At the DFT (PBEsol) level, CaSiF6 in Fm-3m (on the lattice of CaTiF6) shows a theoretical minimum direct band gap of 6.850 eV. At the hybrid DFT (HSE06) level, InGaB₂N₄ in Amm2 (under uniaxial strain of +3.6% in the [010] direction, other dimensions fixed) shows a theoretical minimum direct band gap of 2.960 eV. According to hybrid DFT (HSE06), AgLiCdO₂ in C2/m has a theoretical minimum direct band gap of 1.132 eV. According to hybrid DFT (HSE06), Lu₂O₂S in P-3m1 (at the lattice parameters of Sc₂O₂S) has a theoretical minimum direct band gap of 4.522 eV. Experimentally, unstrained Lu2O2S (P-3m1) has a band gap of 4.48 eV (powder, diffuse reflectance). At the MGGAC level, Pb₅ZnS₆ in P-3m1 shows a theoretical minimum direct band gap of 0.830 eV. At the DFT (LDA) level, cubic double perovskite Sr₂AlTaO₆ shows a theoretical minimum direct band gap of 3.583 eV. At the hybrid DFT (HSE06) level, In₂SbGaAlAs₅ in Cm ([001] axis strained uniaxially by +3%) shows a theoretical minimum direct band gap of 1.101 eV. According to HISS, RhGaS in Pmn2₁ ([010] axis strained uniaxially by -2%) has a theoretical minimum direct band gap of 1.336 eV, an energy relative to the unstrained structure of 4.248 meV atom⁻¹ and a tension-positive uniaxial stress of -4.197 GPa. According to MS1, LaGeN₂F in Cmcm ([100] axis strained uniaxially by -2.4%) has a theoretical minimum direct band gap of 1.871 eV. According to hybrid DFT (HSE06), chalcopyrite-type CuPN₂ ([001] axis strained uniaxially by -2.4%) has a theoretical minimum direct band gap of 3.654 eV. At the hybrid DFT (HSE06) level, SnFBr in P4/nmm shows a theoretical minimum direct band gap of 3.364 eV. At the hybrid DFT (HSE06) level, Mg₃CdO₄ in Pmmm shows a theoretical minimum direct band gap of 4.410 eV. At the MS-B86bl level, InSbO₃ in R3m (under 6 GPa) shows a theoretical minimum direct band gap of 3.927 eV. At the AM05 level, Hf₃SnO₈ in P-43m (at the lattice parameters of Hf₃GeO₈) shows a theoretical minimum direct band gap of 4.207 eV. According to hybrid DFT (HSE06), Ga2Al3P4As in Imm2 (-2.4% biaxial strain in the (010) plane) has a theoretical minimum direct band gap of 1.931 eV. According to WC, RbAuC₂ in P4/mmm (under uniaxial strain of -4.5% in the [001] direction, other dimensions fixed) has a theoretical minimum direct band gap of 1.727 eV. According to DFT (r2SCAN), KMg₄Bi₃ in P4/mmm has a theoretical minimum direct band gap of 0.960 eV. According to hybrid DFT (HSE06), CdSe in R3m has a theoretical minimum direct band gap of 1.540 eV. Experiment gives CdSe (hexagonal, P63mc) a band gap of 1.7 eV. At the GW (G0W0@r2SCAN) level, KNaTiF₆ in P312 shows a theoretical minimum direct band gap of 9.946 eV. At the HISS+SOC level, Ge₇Si in Cm (+2.25% shear deformation between [100] and [010]) shows a theoretical minimum direct band gap of 1.116 eV, an energy relative to the unstrained structure of 1.876 meV atom⁻¹ and a tangential stress of 1.210 GPa. At the hybrid DFT (HSE06) level, ScMoN₃ in Cmcm shows a theoretical minimum direct band gap of 1.400 eV. At the TASK level, chalcopyrite AgInTe₂ shows a theoretical minimum direct band gap of 1.068 eV. As measured, AgInTe2 (I-42d) has a smallest direct gap of 1.12 eV (300 K, absorption). According to Hartree-Fock, CO in Pnma has a theoretical minimum direct band gap of 16.63 eV. According to evGW0@PBEsol, AlB₂N₃ in Cmc2₁ (under 8 GPa) has a theoretical minimum direct band gap of 6.484 eV. According to PBEsol0, K2NiF4-type Ba₂SnO₄ has a theoretical minimum direct band gap of 5.744 eV. According to vdW-DF3-opt1, K₂AgF₃ in Immm has a theoretical minimum direct band gap of 2.172 eV. At the DSH level, CsRbIn₂Cl₆ in Cm shows a theoretical minimum direct band gap of 6.122 eV. According to DSH, 2H-AlP has a theoretical minimum direct band gap of 3.335 eV. When AlP (zincblende, F-43m) is measured, the smallest direct gap is 3.63 eV (at zone centre, extrapolated to 0 K). According to hybrid DFT (HSE06), Cs₂RbKF₄ in P2/m (at the lattice parameters of Cs₂RbTlF₄) has a theoretical minimum direct band gap of 7.293 eV. According to hybrid DFT (HSE06), ilmenite-type CaPbO3 in R-3 has a theoretical minimum direct band gap of 3.182 eV, a hole eff. mass (directional harmonic avg.) of 2.794 m_e, a G_H of 50.36 GPa, an E_Hill of 132.5 GPa, a c11 of 217.0 GPa and a c12 of 114.7 GPa. At the CAM-B3LYP level, anatase-type TaNO shows a theoretical minimum direct band gap of 5.920 eV. Experiment gives TaNO (C2/m) a smallest direct gap of 2.59 eV (powder, optical). At the hybrid DFT (HSE06) level, CaNiC₂ in Amm2 (remark: doubtful) shows a theoretical minimum direct band gap of 0.979 eV.